Simulation summary

| formula | space group | method | elastic-constant Debye temperature T_D [K] | measured |
|---|---|---|---|---|
| FeAs2 | Pnnm | r2SCAN meta-GGA | 543.1 | Debye temperature = 510 K (single crystal, calorimetric, specific heat) |